ordered Si₀.₅Ge₀.₅ (space group Cc) by Tersoff (force field) => V/N 21.3 Å³/atom
ordered PbS₀.₅Se₀.₅ (space group R3̄m) by r2SCAN => V/N 28.0 Å³/atom
ordered GeS₀.₅Se₀.₅ (space group Pmn2₁) by rev-vdW-DF2 => V/N 22.3 Å³/atom
CuScOS (space group R3m) by PBEsol => V/N 14.4 Å³/atom
calcite-type aluminium orthoborate (space group R3̄c), (0001) plane strained biaxially by +1.5% by vdW-DF-C09 => V/N 8.2 Å³/atom [expt.: unstrained AlBO3 (R-3c): volume 7.91 Å³/atom (diffraction)]
AgBiO2 (space group R-3m) by vdW-DF-cx => V/N 18.7 Å³/atom
zirconium orthogermanate (space group R3̄m) by PBEsol => V/N 25.6 Å³/atom [expt.: ZrGeO4 (I41/a): volume 10.41 Å³/atom (diffraction)]
Pt₅NiGe₂Si₂ (space group Cm) by SevenNet-l3i5 (machine-learned potential) => V/N 15.4 Å³/atom
Ga2InAlSb4 (space group P3m1) by PBEsol => V/N 30.3 Å³/atom
ordered Ga₀.₈Al₀.₂N (space group I4̄) by PBEsol => V/N 11.2 Å³/atom
Ta₂NbN₃ (space group Cm) by revTPSS => V/N 10.9 Å³/atom
MnAu₂ (space group I4/mmm) by PBEsol => V/N 16.0 Å³/atom
TiVMnFe (space group P4mm), pressurized to 10 GPa by PET-OMAD-S (machine-learned potential) => V/N 11.4 Å³/atom
La₂CoHfO₆ (space group P4/mmm) by MACE-MPA-0 (machine-learned potential) => V/N 13.2 Å³/atom
MgCd2 (space group Fd-3m) by PET-OMAD-S (machine-learned potential) => V/N 21.6 Å³/atom
SnSi₂O₆ (space group C2) by PBEsol => V/N 14.1 Å³/atom
aluminium sulphide (space group R3̄c), (0001) plane strained biaxially by +2% by SevenNet-l3i5 (machine-learned potential) => V/N 18.0 Å³/atom
HfZr₂GeO₈ (space group Pmm2) by SevenNet-0 (machine-learned potential) => V/N 11.3 Å³/atom
Zn₅S₂Se₂Te (space group R3m), (0001) plane strained biaxially by +1.6% by PBEsol => V/N 22.7 Å³/atom
Hf₂ZrNbS₈ (space group P3̄m1), (0001) plane strained biaxially by -1% by PBE+D3(BJ) => V/N 20.4 Å³/atom
AuTe2I (space group Pmma), -1% biaxial strain in the (001) plane by PBE => V/N 32.2 Å³/atom [expt.: unstrained AuTe2I (Pmma): volume 30.24 Å³/atom (diffraction)]
Hf₃ZrS₇Se (space group Cm), -1.2% [010] uniaxial strain by PBE+D3(BJ) => V/N 21.8 Å³/atom
AgYS₂ (space group R3̄m) by r2SCAN => V/N 21.4 Å³/atom
yttrium orthotantalate (space group P4̄m2), pressurized to 4 GPa by PBEsol => V/N 11.0 Å³/atom [expt.: YTaO4 (P2/c) at ambient pressure: volume 12.22 Å³/atom (diffraction)]